DFT results

| crystal | symmetry | case | functional | remark | result | experiment |
|---|---|---|---|---|---|---|
| Ti2Ru8Zn3InGa2 | I4/mmm | - | r2SCAN+rVV10 | - | density of states N(E) averaged over approximately EF ± 0.4 eV 0.969 states/eV per atom | - |
| intermetallic Y2InGa | P4/mmm | - | r²SCAN | doubtful | density of states N(E) averaged over approximately EF ± 0.2 eV 0.467 states/eV per atom; mean Fermi speed 4.442 10⁵ m/s | - |
| MgCdZnPbS4 | I-4 | - | PET-OMAD-S (machine-learned potential) | - | shear modulus (VRH average) 8.31 GPa; Young's modulus (Voigt–Reuss–Hill average) 23.74 GPa; elastic constant C11 75.51 GPa; elastic constant C12 53.69 GPa; elastic constant C13 50.03 GPa; elastic constant C33 54.31 GPa | - |
| HfPd8 | I4/mmm | - | vdW-DF-C09 | - | average volume per atom 15 Å³ per atom | - |
| C4H12Br4CuN2 | C2/c | under 12 GPa | HISS | - | net magnetization 0.0 μB/atom | - |
| PuB2C | R-3m | +4.5% biaxial strain in the (10-10) plane, other dimensions held | r²SCAN | - | net magnetization 1.2 μB/atom | - |
| rutile SnO2 | P42/mnm | - | LAK | - | theoretical direct band gap 1.928 eV | band gap 3.8 eV (rutile, powder, UV-vis-NIR diffuse reflectance) |
| C3H3BrN2O3 | P21/m | under 2 GPa | HSE06+D3 | - | cell parameter a 6.465 Å; b-axis lattice constant 6.004 Å; c-axis lattice parameter 6.914 Å; volumetric mass density 2.511 g/cm³; mean nearest-neighbour distance 1.268 Å; shortest Br–X distance (X in the first shell) 1.826 Å | - |
| Hf2CAs | P63/mmc | - | HSE | - | average volume per atom 16 Å³ per atom | - |
| bismuth gallium aluminum nitride (BiGa2AlN4) | Ama2 | - | MACE-MPA-0 (machine-learned potential) | - | compression modulus 145 GPa | - |
| cerium cobalt antimonide (CeCoSb2) | P4/nmm | -1.6% biaxial strain parallel to (110) | GGA-PBEsol | - | net magnetization 0.2 μB/atom | - |
| GeSiCSn | I212121 | - | mBJ | - | theoretical bandgap 0.9 eV | - |
| beryllium silver tin selenide (BeAg2SnSe4) | I-42m | -1% biaxial strain parallel to (001) | r²SCAN | - | average volume per atom 24 Å³ per atom | - |
| GeP | P-3m1 | - | optB88-vdW | - | shear modulus (VRH average) 30.71 GPa; Young's modulus (Voigt–Reuss–Hill average) 72.12 GPa; elastic constant C11 131.0 GPa; elastic constant C12 30.05 GPa; elastic constant C13 22.28 GPa; elastic constant C33 25.44 GPa | - |
| RbN3 (rubidium azide) | R-3m | - | rSCAN | - | theoretical direct band gap 4.784 eV | - |
| copper titanium telluride (CuTi2Te4) | C2/m | - | PBEsol+DMFT | - | theoretical bandgap 0.0 eV | - |